## FeO (P42/mmc)
DFT-HSE06 results
calculated lowest direct bandgap: 1.79 eV
calculated density: 4.93 g/cc
measured: FeO (wüstite, Fm-3m): density 5.7 g/cm³

## orthorhombic MnCoO₂ (Pna2₁)
r2SCAN+U+rVV10 results
calculated lowest direct bandgap: 0.60 eV

## orthorhombic PdK₂As₂ (Cmcm)
DFT-HSE06 results
calculated lowest direct bandgap: 1.60 eV

## monoclinic Hg₃Tl₂Se₄ (C2/c)
HSE06+D3 results
calculated lowest direct bandgap: 1.76 eV
calculated density: 9.23 g/cc
energy above the convex hull of competing phases: -19 meV/atom
measured: optical gap 1.57 eV (at an unstated temperature)

## Cs3CuZrS4 (P21)
DFT-r2SCAN results
calculated lowest direct bandgap: 2.41 eV

## rhombohedral In₂MgSe₄ (R-3m)
DFT-HSE06 results
calculated lowest direct bandgap: 1.28 eV

## trigonal PbB₂O₃F₂ (P31m)
DFT-HSE06 results
calculated lowest direct bandgap: 6.94 eV

## ScSbO3 (R-3)
DFT-HSE06 results
calculated lowest direct bandgap: 4.86 eV

## orthorhombic ordered Mg₀.₇₅Zn₀.₂₅S (Cmmm)
DFT-HSE06 results
calculated lowest direct bandgap: 2.57 eV

## rhombohedral MgCaS₂ (R-3m)
DFT-HSE06 results
calculated lowest direct bandgap: 4.76 eV

## cubic NaClO₄ (P-43m)
DFT-HSE06 results
calculated lowest direct bandgap: 7.69 eV
calculated density: 2.41 g/cc
energy above the convex hull of competing phases: 160 meV/atom
measured: NaClO4 (Cmcm): density 2.52 g/cm³ (298 K)

## KNbCl6 (C2/c)
r2SCAN+rVV10 results
calculated lowest direct bandgap: 2.44 eV